Computed values

Q: What does r²SCAN give for trigonal gadolinium aluminum garnet (space group No. 164)?
A: The bulk modulus K is 192 GPa.

Task: estimate the r2SCAN+rVV10 result for NaCl-type tin antimonide.
Answer: bulk modulus K 61 GPa

Task: estimate the r²SCAN result for rhombohedral MgReO3 (space group No. 161).
Answer: bulk modulus K 209 GPa

Q: What does r²SCAN give for orthorhombic CoNi2B2 (space group No. 58)?
A: The bulk modulus K is 264 GPa.

Q: What does r2SCAN+U give for rhombohedral Ca2Mn3F10 (space group No. 166)?
A: The bulk modulus K is 104 GPa.

Task: estimate the r2SCAN+U result for CuFe2O4 (space group P-1).
Answer: bulk modulus K 159 GPa

Task: estimate the r²SCAN result for Ba3In4O9 (space group R32).
Answer: bulk modulus K 121 GPa

Task: estimate the r2SCAN+rVV10 result for MgV2Se3 (space group P-6m2).
Answer: bulk modulus K 81 GPa

Q: What does r²SCAN give for cubic Ta2ReOs (space group No. 225)?
A: The bulk modulus K is 305 GPa.

Q: What does r2SCAN+U give for CrF3 (space group Pnma)?
A: The bulk modulus K is 27 GPa.
In experiments on CrF3 (R-3c), the bulk modulus is 29.2 GPa (high-pressure neutron powder diffraction).

Q: What does r2SCAN+U+rVV10 give for orthorhombic MnFe6In4GaO18 (space group No. 58)?
A: The bulk modulus K is 192 GPa.

Q: What does r²SCAN give for monoclinic MnFeB (space group No. 15)?
A: The bulk modulus K is 186 GPa.